First-principles data

V2GeO6 [C2/m], no spin | r²SCAN | volume: 10.0 Å³ per atom
epsilon-Ti2N [P42/mnm], +1.5% shear strain between [110] and [001] | PBEsol | theoretical band gap: 0.00 eV
orthorhombic copper indium sulfide (CuInS2) [Fdd2], ordered I-4 structure | HSE06 (remark: doubtful: it includes the strain energy of another functional's geometry) | energy relative to the I-42d order: 0.008 meV/atom
Fe3Rh2PdNi6 [Pmm2] | MACE-MPA-0 (machine-learned potential) | bulk modulus: 198 GPa
rhombohedral Ga3Al2P4As [R3m], keeping the In3Al2P4As lattice | AM05 | hole mass (harmonic mean over directions): 0.163 m_e
tetragonal BaCrS2 [P4/nmm], FM configuration | WC | magnetic moment: 0.99 μB per atom
monoclinic C8H6Se2 [P2_1/c], at a pressure of 1 GPa | GLLB-SC (remark: doubtful) | electron effective mass: 2.24 electron masses
tetragonal AuInSnTe4 [I-4], keeping the AgInSnTe4 lattice | LDA | theoretical band gap: 0.18 eV
cadmium tin phosphide chalcopyrite, +3.6% shear deformation between [110] and [001] | HSE06 | electron effective mass: 0.08 electron masses; vs experimental value: unstrained CdSnP2 (chalcopyrite, I-42d): electron mass 0.036 m_e (300 K)
2H-TaTe2 [P63/mmc] | LDA | density of states within about 0.2 eV of the Fermi level: 0.924 states/eV per atom
tetragonal ZnCu2Al3 [P4/mmm] | LAK | density of states within about 0.2 eV of the Fermi level: 0.257 states/eV per atom
Ag2BaNb2O7 [I4/mmm] | r²SCAN | electron effective mass: 0.53 electron masses
BaCu2Ga2 [P4/nmm] | PBEsol | formation energy: -0.23 eV per atom
tetragonal NaPbSeF [P4/nmm] | HSE06 | theoretical smallest direct gap: 2.570 eV | hole mass (harmonic mean over directions): 0.871 m_e
rhombohedral Nb2Os3Sn2 [R3m], uniaxial strain ε = -1% along [0001] | r²SCAN | onset of strong absorption (10 per μm): 1.407 eV | reflectance at 589 nm: 55.38 % | refractive index at 589 nm: 5.804 | extinction coefficient at 589 nm: 2.394 | refractive index at 193 nm: 1.536 | extinction coefficient at 193 nm: 2.550
hexagonal W3N [P6_322], at a pressure of 3 GPa | r²SCAN | change in volume: -0.838 %
tetragonal Pd2CuGa [P4/mmm], (001) plane strained biaxially by -1.6% | MGGAC | theoretical band gap: 0.00 eV
CH8N4O4S [P-1], at 1 GPa | DD-r2SCANH | theoretical band gap: 9.45 eV
trigonal CdGeTeO6 [P-31m], (0001) plane strained biaxially by -0.5% | HSE06+D3(BJ) | density of states within about 0.4 eV of the Fermi level: 0.474 states/eV per atom
cubic LaPb [Pm-3m] | MACE-MPA-0 (machine-learned potential) | volume: 33.1 Å³ per atom
triclinic H2InCl5 [P1], keeping the H2GaCl5 lattice | r2SCAN+D3(BJ) | electron effective mass: 0.77 electron masses
cubic silver tetracyanoborate (AgBC4N4) [P-43m], (001) plane strained biaxially by +1.6%, remaining dimensions unchanged | r2SCAN+rVV10 | onset of strong absorption (10 per μm): 4.745 eV | reflectance at 589 nm: 5.816 % | refractive index at 589 nm: 1.636 | extinction coefficient at 589 nm: 0.000 | refractive index at 193 nm: 1.654 | extinction coefficient at 193 nm: 0.009
tetragonal potassium manganese trifluoride (KMnF3) [I4/mcm] | r²SCAN (remark: not the ground state) | largest spin moment on one atom: 4.256 μB; vs experimental value: KMnF3 (Pnma): ordered moment 4.8 μB (for Mn, 10 K, neutron powder diffraction)
orthorhombic Ru5Ir [Amm2] | PBEsol (remark: doubtful) | density of states within about 0.2 eV of the Fermi level: 0.738 states/eV per atom